First-principles data

| formula | symmetry | case | method | remark | result | expt. |
|---|---|---|---|---|---|---|
| RbNaPtC2 | #156 | - | PBEsol | doubtful | average electronic part of the relative permittivity 14.63; direction-averaged n(0) 3.825 | - |
| Hg2InAlF4 | #1 | - | HISS | - | calculated band gap 0.34 eV | - |
| LaIrP | #109 | - | HSE06 | - | enthalpy of formation -1.33 eV per atom | - |
| AlAsO4 | #63 | - | PBEsol | doubtful | directionally averaged hole effective mass (harmonic mean) 2.594 m_0 | - |
| HfVTi2N4 | #47 | - | PET-MAD-S 1.6 (machine-learned potential) | - | lowest zone-centre optic mode frequency (negative when imaginary) -157.4 cm⁻¹ | - |
| Ca3SeO6 | #148 | - | r2SCAN | doubtful | conduction-band effective mass 0.70 m_0 | - |
| ordered Cd0.25Hg0.75Te | #160 | at p = 0.5 GPa | r2SCAN | - | volume 35.0 Å^3/atom | - |
| CaB2C2 | #140 | - | PBEsol | - | lattice thermal conductivity (κxx + κyy + κzz)/3 at 300 K 32.07 W/m·K; lattice thermal conductivity perpendicular to the c axis at 300 K 41.14 W/m·K; c-axis lattice thermal conductivity at 300 K 13.93 W/m·K; directionally averaged lattice thermal conductivity at 300 K without isotope scattering 35.47 W/m·K | - |
| KInS | #63 | - | PET-MAD-S 1.6 (machine-learned potential) | without LO-TO splitting | highest Γ-point phonon frequency 259 cm⁻¹ | - |
| InAlPAs | #156 | - | PBEsol | - | Voigt–Reuss–Hill shear modulus 34.24 GPa; Hill Young's modulus EH 88.19 GPa; c11 119.0 GPa; c12 49.83 GPa; c13 36.32 GPa | - |
| Rh2PdAuNi4Ge4 | #107 | ε_biax = +1.6% in the (001) plane | r2SCAN | - | lowest zone-centre optic mode frequency (negative when imaginary) 63.33 cm⁻¹ | - |
| BaCu2GeS4 | #152 | - | r2SCAN | - | static dielectric constant 10.4 | - |
| SrLaO4 | #8 | ε_biax = +2.25% in the (100) plane | HSEsol | - | calculated band gap 0.00 eV | - |
| Zr3Ag2PdAl3 | P-62m | - | LDA | - | mean density of states in a window of roughly ±0.2 eV centred on EF 0.525 states/eV per atom | - |
| RuAuZnSn | #216 | - | HSEsol | - | calculated band gap 0.00 eV | - |
| γ-Y2Si2O7 | #14 | - | r²SCAN+D3(BJ) | doubtful: it includes the strain energy of another functional's geometry | enthalpy of formation -3.55 eV per atom | - |
| AgAl4 | #166 | - | HSE06 | - | enthalpy of formation -0.02 eV per atom | - |
| ZrIrCuIn | #216 | - | PBEsol | - | Debye temperature from elastic constants 249.6 K | - |
| emplectite (CuBiS2) | - | ε_[001] = -0.8%, uniaxial | HSE06 | - | calculated band gap 1.30 eV | unstrained CuBiS2 (Pnma): band gap = 1.65 eV |
| α-PtO2 | #164 | - | HSE06+D3(BJ) | - | volume 11.3 Å^3/atom | - |
| LaPt2Cu2 | #123 | - | vdW-DF3-opt2 | - | enthalpy of formation -0.59 eV per atom | - |
| CuC2N2Se2 | P-1 | - | rVV10 | without LO-TO splitting | highest Γ-point phonon frequency 2088 cm⁻¹ | - |
| stannite-type Cu2ZnSnS4 | - | - | PET-OMAD-S (machine-learned potential) | - | lattice thermal conductivity (κxx + κyy + κzz)/3 at 300 K 10.99 W/m·K; lattice thermal conductivity perpendicular to the c axis at 300 K 11.47 W/m·K; c-axis lattice thermal conductivity at 300 K 10.04 W/m·K; directionally averaged lattice thermal conductivity at 300 K without isotope scattering 11.20 W/m·K | thermal conductivity = 3 W/(m K) (300 K, measured total conductivity of a poor electrical conductor) |
| Be2Ti | #191 | - | PBEsol+DMFT | - | largest paramagnetic-state d-shell local moment at long times 0.251 μB; largest unscreened (instantaneous) d-shell local moment 1.730 μB; quasiparticle mass enhancement 1.201 | - |
| LiMgHgP | #216 | - | r2SCAN | - | volume 18.1 Å^3/atom | - |
| PdPt5Fe2 | #139 | - | WC | not the ground state | mean density of states in a window of roughly ±0.2 eV centred on EF 1.127 states/eV per atom; spin polarization near the Fermi level -40.28 %; largest on-site spin moment 3.267 μB | - |
| ordered CGe0.5Si4.5 | #156 | - | HSE06 | - | Debye temperature from elastic constants 663.6 K | - |
| BeHgGeTe4 | I-4 | - | SevenNet-0 (machine-learned potential) | without LO-TO splitting | highest Γ-point phonon frequency 410 cm⁻¹ | - |
| Ga4P3As | R-3m | on the lattice of In4P3As | PBEsol | - | mean nearest-neighbour (NN) spacing 2.645 Å; mean Ga-site bond distance (CN = 6) 2.763 Å | - |
| SiN2 | #205 | ε_[110] = +1%, uniaxial | r2SCAN | - | lowest zone-centre optic mode frequency (negative when imaginary) 414.0 cm⁻¹; average electronic part of the relative permittivity 5.227; direction-averaged n(0) 2.286 | - |
| CdS | #154 | - | rev-vdW-DF2 | - | volume 22.0 Å^3/atom | CdS (F-43m): volume = 24.81 Å³/atom (diffraction) |
| CsRbLi2Br2Cl2 | #38 | - | rSCAN | - | conduction-band effective mass 0.43 m_0 | - |